With LAK, we obtain for orthorhombic Ag2AsOF5 [Imm2] a computed energy gap of 1.85 eV.

With hybrid DFT (HSE06), we obtain for TaPd [P4/nmm] (-1% uniaxial strain along [100]) a computed energy gap of 0.00 eV.

Calculations on trigonal Rb2CuNiCl6 [P-3m1] with DFT (r2SCAN) yield a computed energy gap of 0.00 eV.

With DFT (r2SCAN), we obtain for Sc2MnTeO8 [Cmmm] (spins alternating (010) planes) a computed energy gap of 1.22 eV.

Calculations on monoclinic Ta2Nb7 [C2/m] (at 2 GPa) with hybrid DFT (HSE06) yield a computed energy gap of 0.00 eV.

Calculations on trigonal Sn2Ta2SSe7 [P3m1] (-1.6% biaxial strain in the (0001) plane) with MS0 yield a computed energy gap of 0.00 eV.

With r2SCANh, we obtain for K3AsS4 [I-42m] a computed energy gap of 3.30 eV.

With DFT (r2SCAN), we obtain for tetragonal SrAcFeO4 [I4mm] (spins up-up-down) (remark: doubtful: so small a gap may close between the k-points) a computed energy gap of 0.05 eV.

Calculations on rhombohedral Nb2VN3 [R32] (+1.6% uniaxial strain along [1-100]) with MS2 yield a computed energy gap of 0.00 eV.

Calculations on PbSnTe2 [Pmmm] with hybrid DFT (HSE06) yield a computed energy gap of 0.52 eV.

With HSEsol, we obtain for tetragonal Gd2Au2In [P4/mbm] a computed energy gap of 0.00 eV.

Calculations on orthorhombic MgAgCd2Te4 [Ama2] with r2SCAN+SOC yield a computed energy gap of 0.00 eV.

In the lab, unstrained InSe (R3m) shows a band gap of 1.26 eV (300 K, Photoluminescence). With LMBJ, we obtain for γ-InSe [R3m] (+1% uniaxial strain along [1-100]) a computed energy gap of 1.25 eV.

With HISS, we obtain for NpAsS [P4/nmm] (+1.5% biaxial strain in the (001) plane) a computed energy gap of 0.00 eV.

With r2SCAN-L, we obtain for hexagonal Hf6RhPb2 [P-62m] (-1% uniaxial strain along [0001]) a computed energy gap of 0.00 eV.

With DFT-LDA, we obtain for tetragonal Ga5P2AsSb2 [I-4m2] (-3% biaxial strain in the (001) plane) a computed energy gap of 0.30 eV.

Calculations on Ag2Cu2Al [Imm2] (-2% uniaxial strain along [100]) with SG4 yield a computed energy gap of 0.00 eV.

With hybrid DFT (HSE06), we obtain for trigonal Ni2AuIn2 [P3m1] a computed energy gap of 0.00 eV.

Calculations on orthorhombic FeMn2Si2 [Immm] (on the lattice of FeTi2Si2) with hybrid DFT (HSE06) yield a computed energy gap of 0.00 eV.

In the lab, SnS2 (CdI2 type, P-3m1) shows a band gap of 2.22 eV (single crystal, 300 K, indirect, allowed transitions, optical absorption). Calculations on monoclinic SnS2 [P21/c] with hybrid DFT (HSE06) yield a computed energy gap of 3.13 eV.

Calculations on tetragonal Ag4WO5 [I4/m] (-2% biaxial strain in the (001) plane) with DFT (r2SCAN) yield a computed energy gap of 0.00 eV.

With DFT (r2SCAN), we obtain for cubic Ti6PtIn [Pm-3] (at 3 GPa) a computed energy gap of 0.00 eV.

With B3PW91, we obtain for monoclinic K3LuH2F4 [C2/m] (on the lattice of K3ScH2F4) a computed energy gap of 6.12 eV.

With DFT (PBEsol), we obtain for orthorhombic Y7Ni2TeSe [Imm2] (-0.5% uniaxial strain along [001]) a computed energy gap of 0.00 eV.